DFT results

WMo3 (Immm), (010) surface, 4.4 Å film by DFT (PBEsol) => density of states within about 0.2 eV of the Fermi level 1.084 states/eV per atom
trigonal SnSiC₂ (No. 156), Sn_Si⁰ center (site 1 of 2), 32-atom supercell, referenced to the pure elements by RPBE (remark: doubtful: it includes the strain energy of another functional's geometry) => formation energy 2.27 eV
monoclinic Ag₃O₄ (trisilver tetroxide) (No. 14), V_O⁰ center (site 1 of 2), supercell size: 28 atoms, chemical potential limit: Ag-rich by DFT (PBE) (remark: doubtful: it includes the strain energy of another functional's geometry) => formation energy 0.44 eV
MgSn2O3 (P21/m), (010) surface, 4.0 Å film by PBE0@PBE => ionization potential 5.97 eV
hcp nickel, (112̄0) face, d_slab = 6.2 Å by EAM (force field) => surface energy 2.03 J/m2 [experiment: Ni (Fm-3m): mean surface energy = 2.28 J/m² (solid-vapor surface)]
LiGaSe2 (R3m), (11-20) surface, 12.2 Å film by DFT (PBE) => ionization potential 5.56 eV
delta-MoN (P63mc) by DFT (PBE) => lattice constant a 5.750 Å, lattice constant c 5.658 Å [experiment: a = 5.725, c = 5.608 Å (hexagonal, superstructure cell with doubled axes)]
Cu2NF (P-4m2), neutral F vacancy, 32-atom cell, from the pure elements by SevenNet-0 (machine-learned potential) => formation energy 3.15 eV
β-niobium subnitride, (112̄0) face, d_slab = 7.8 Å by PET-MAD-S 1.6 (machine-learned potential) => surface energy 2.99 J/m2
NaBiSe2 (I41/amd) by DFT-LDA => formation energy -0.70 eV/atom
ThCu2Si2 (P4/nmm) by r2SCAN+SOC => density of states within about 0.2 eV of the Fermi level 0.250 states/eV per atom
orthorhombic PtCoGeSi (No. 31), (100) face, d_slab = 7.0 Å by r2SCAN meta-GGA => mean distance to the nearest neighbour 2.292 Å, distance between the film's outermost nuclei 5.453 Å, shortest distance between two atoms 2.195 Å
monoclinic MoW₂Si₆ (No. 12), (100) face, d_slab = 7.8 Å by DFT (PBEsol) => work function 4.54 eV
orthorhombic Pt₂VSi₃ (No. 26), neutral vanadium antisite on the Si site (9-fold site), 24-atom supercell, referenced to the pure elements by DFT-LDA => formation energy 1.52 eV
trigonal Al₆NiPt₃ (No. 156), Hg_Al center (site 1 of 6), 16.7% Hg-doped by DFT (PBE) => density of states within about 0.4 eV of the Fermi level 0.298 states/eV per atom
hexagonal MoTaSe₄ (No. 187), V_Se⁰ center (next to 3 Ta), supercell of 24 atoms by PBE+D3(BJ) (remark: doubtful: the average over energy may be far from the value at the Fermi level itself, and can even change the other way) => density of states within about 0.4 eV of the Fermi level 0.343 states/eV per atom
orthorhombic PtZrGe₂ (No. 31), Zrᵢ⁰ center, 32-atom supercell, referenced to the pure elements by DFT (PBE) (remark: doubtful: it includes the strain energy of another functional's geometry) => formation energy 1.90 eV
tetragonal FeS (iron monosulfide) (No. 129) by PET-OMat-S (machine-learned potential) (remark: doubtful: it includes the strain energy of another functional's geometry) => formation energy -0.52 eV/atom [experiment: FeS (α, P-62c): formation enthalpy = -100 kJ/mol, or -0.5182 eV/atom (298 K)]
wurtzite GaP (P63mc), (11-20) surface, 3.8 Å film by rSCAN => theoretical band gap 2.24 eV [experiment: GaP (P63mc): band gap = 2.19 eV (nanostructure, film, 10 K, photoluminescence excitation)]
ilmenite-type zinc metagermanate, (112̄0) face, d_slab = 5.0 Å by r2SCAN meta-GGA => surface energy 1.25 J/m2
trigonal Al₂Ru (No. 164) by r2SCAN meta-GGA => density of states within about 0.2 eV of the Fermi level 0.530 states/eV per atom
CdSnP2 (R3m) by PBEsol+D3(BJ) => theoretical band gap 0.00 eV [experiment: CdSnP2 (chalcopyrite, I-42d): band gap = 1.17 eV (298 K, direct)]
cubic Mg₃P₂ (trimagnesium diphosphide) (No. 224) by DFT (PBEsol) => hole mass (harmonic mean over directions) 0.613 m_e
monoclinic Sn₂Pb₃S₅ (No. 12), (010) face, d_slab = 11.7 Å by optB86b-vdW => ionization potential 4.50 eV